DFT-r2SCAN gives Ag₂O (Ibam, #72) an energy above the ground-state hull of 16 meV/atom, a cohesive energy E_c of 2.99 eV/atom and a ρ_calc of 7.76 g/cc. In the lab, Ag2O (Pn-3m) shows a cohesive energy of 2.92 eV per atom (heats of formation) and a density of 7.1 g/cm³ (293 to 298 K).
DFT-r2SCAN predicts that NbFeRuPt (Pmmm, #47) has an average interband ε₂ between 800 and 2500 nm of 31.
DFT-HSE06 gives monoclinic BiMnO₃ (C2/c, #15) a computed smallest direct band-gap energy E_g,dir of 1.71 eV. As measured, it has a band gap of 0.9 eV (monoclinic distorted perovskite, powder, soft X-ray emission and absorption).
DFT-r2SCAN predicts that CaCrIrO₆ (P3̄1c, #163) has a computed smallest direct band-gap energy E_g,dir of 0.24 eV and a computed fundamental gap including spin–orbit effects of 0.17 eV.
DFT-r2SCAN predicts that Zr₆AuBi (Pm3̄, #200) has a Bi 6p orbital occupancy per atom of 3.5 and an occupied Bi 6p band center relative to the Fermi level of -3.94 eV.
DFT-r2SCAN gives HfNi4Ga (F-43m) a V/N of 12.6 A^3/atom.
r2SCAN shifted to the HSE06 gap predicts that Tm₃CuSiS₇ (P6₃, #173) has a refractive index at 589 nm (E ⊥ c) of 2.73 and a refractive index n in the crystallographic c direction at λ = 589 nm of 2.65.
DFT-r2SCAN gives tetragonal Aurivillius-phase BaBi₄Ti₄O₁₅ a Ti 3d orbital occupancy per atom of 2.0, an occupied Ti 3d band center relative to the valence band maximum of -3.49 eV, an O 2p orbital occupancy per atom of 5.0 and an occupied O 2p band center relative to the valence band maximum of -2.67 eV.
DFT-r2SCAN gives RbNa6BiO6 (R-3m) a formation energy per atom of -1.42 eV/atom.
DFT-r2SCAN predicts that ZrTiNb₃ (Cmcm, #63) has a Ti–Nb nearest-neighbor distance of 2.84 Å, a nearest-neighbour Nb–Nb distance of 2.87 Å and a Zr–Nb nearest-neighbor distance of 2.88 Å.
DFT-r2SCAN gives Sr₃Pt₃Ga₈ (C2/m, #12) a V/N of 19.7 A^3/atom.
DFT-r2SCAN predicts that SmNiSi₃ (Cmmm, #65) has a formation energy per atom of -0.70 eV/atom.
DFT-r2SCAN gives Ti₂Cu₃ (I4/mmm, #139) a (ρλ)_max (worst transport axis) of 41.9 ×10⁻¹⁶ Ω m².
r2SCAN+rVV10 gives Pt₂SnBi₃ (Pm, #6) an EFG V_zz (Sn) of -12.5 ×10²¹ V/m² and an EFG asymmetry parameter η at the Sn site of 0.78.
r2SCAN+rVV10 gives CuPdCl₄ (P1̄, #2) a Pugh's ductility index (B/G) of 2.17, a longitudinal elastic wave velocity (v_l) of 2.87 km s⁻¹, a transverse sound velocity of 1.53 km s⁻¹, an average acoustic velocity of 1.71 km s⁻¹, a Debye temperature of 182 K and a glass limit of κ_lat of 0.42 W m⁻¹ K⁻¹.
DFT-r2SCAN predicts that Li₂LaInO₄ (I4̄2m, #121) has a formation energy per atom of -2.45 eV/atom.